First-principles data

Formula	Space group	System	Functional	Remark	Result	experiment
Co2GePdSi2	P4/mmm, no. 123	-	PET-OMat-S (machine-learned potential)	-	volume per atom 12.7 Å^3/atom	-
Zn3InAlSe6	R3	-	r²SCAN	-	formation energy from the elements -0.84 eV/atom	-
AlGa3Mg2Pt4	C2, no. 5	-	LDA	doubtful: it includes the strain energy of another functional's geometry	energy relative to the ordered Fmm2 structure -0.541 meV/atom	-
Be3S2Te2Zn	P3m1, no. 156	-	evGW0@PBEsol	-	computed band gap Eg 1.93 eV	-
CoNiRh6	I4/mmm, no. 139	-	r²SCAN	-	D(E) averaged from about 0.4 eV below to about 0.4 eV above EF 1.252 states/eV per atom; DOS spin polarization near EF -10.90 %; highest spin moment of any atom 2.177 μB	-
Ge2Pt2Y	P4/nmm, no. 129	-	PET-OMat-S (machine-learned potential)	doubtful: it relaxed to a cell whose proportions differ from the given one's by over 8%	polycrystalline shear modulus in the Voigt-Reuss-Hill approximation 21.00 GPa; Hill Young's modulus EH 59.68 GPa; C11 143.8 GPa; C12 103.5 GPa; C13 124.7 GPa; C33 159.5 GPa	-
P	Pa-3, no. 205	-	r²SCAN+D3(BJ)	-	volume per atom 35.0 Å^3/atom	P (Cmce): volume = 19.03 Å³/atom (293 K, diffraction)
C4H12Cl2CoN20	P4nc, no. 104	under an applied pressure of 8 GPa	PBEsol	-	effective mass of electrons 1.03 m_e	-